crystal & symmetry & system & theory & calculated band gap [eV] & experimental value \\
\hline
Sr$_{3}$Ca$_{3}$Co$_{2}$CuAl$_{3}$ & Cm & - & HSE12 & 0.00 & - \\
CaZr$_{2}$Ni$_{2}$ & I4/mmm & - & PBEsol & 0.00 & - \\
GaCl$_{2}$Br & C2/m & at 3 gigapascals & sX-LDA & 4.58 & - \\
Ga$_{3}$P$_{2}$N & P3m1 & - & PBEsol+D3(BJ) & 0.00 & - \\
zinc blende ZnS & - & +1.6% biaxial strain parallel to (110) & GW (G0W0@r²SCAN) & 3.40 & unstrained ZnS (zinc blende, F-43m): band gap = 3.68 eV (direct, bulk) \\
Nb4Mo3Pt & Pmmm & +3% biaxial strain in the (001) plane & PBEsol & 0.00 & - \\
Ni2CoIn3 & Cmmm & - & HISS & 0.00 & - \\
BiAuOSe & Cmme & - & HSE03 & 0.23 & - \\
Ca2GaSn & P4/mmm & - & rVV10 & 0.00 & - \\
MgZn$_{2}$In$_{2}$O$_{6}$ & R3m & -1% biaxial strain parallel to (11-20) & HISS & 3.39 & - \\
Ba$_{4}$SiGeO$_{8}$ & Pmn2$_{1}$ & - & PBEsol & 4.43 & - \\
LaFeF$_{6}$ & Fm-3m & - & PBEsol+U & 4.09 & - \\
TiZnGa & P-6m2 & - & PBEsol+DMFT & 0.00 & - \\
SrAuSb & P-6m2 & +1.6% strain along the [11-20] axis, no transverse cell relaxation & r²SCAN+SOC & 0.00 & - \\
Ge$_{2}$Sn$_{4}$Se$_{5}$Te & P3m1 & -1% biaxial strain parallel to (11-20) & LDA & 0.25 & - \\
Na2BaSrP2 & P-4m2, No. 115 & - & HSE06 & 1.75 & - \\
SrPbZnO$_{2}$ICl & Cm & - & HSE06 & 3.62 & - \\
SnS$_{2}$ & R-3m & - & mTASK & 2.44 & SnS2 (P-3m1): band gap = 2.21 eV (single crystal, grown by chemical vapor transport) \\
RbYS2 & P-3m1 & - & PBEsol & 2.26 & RbYS2 (R-3m): band gap = 4.04 eV (doped, band edge in photoluminescence excitation) \\
K$_{5}$RbAu$_{4}$BrCl & Imm2 & - & PBEsol & 0.22 & - \\
Li$_{2}$ZrSe$_{3}$ & C2/m & - & PBEsol & 0.82 & - \\
CdZn$_{3}$W$_{4}$O$_{16}$ & P2 & in the MgZn$_{3}$W$_{4}$O$_{16}$ lattice & CAM-B3LYP & 7.45 & - \\
ScPt2Zn3 & P6/mmm & +0.5% biaxial strain in the (0001) plane & WC & 0.00 & - \\
BaAu$_{2}$Ga$_{2}$ & I4/mmm & - & HSEsol & 0.00 & - \\